Computed values

Compound & Space group & System & measured & Theory & Result \\
\hline
α-Ta2C & P-3m1 & at 10 GPa & Ta2C (P-3m1) at ambient pressure: volume = 13.77 Å³/atom (293 K, diffraction) & GGA-PBE & V/N 13 Å³/atom \\
B2 IrAl & - & at 4 GPa & - & revTPSS & theoretical band gap 0.0 eV \\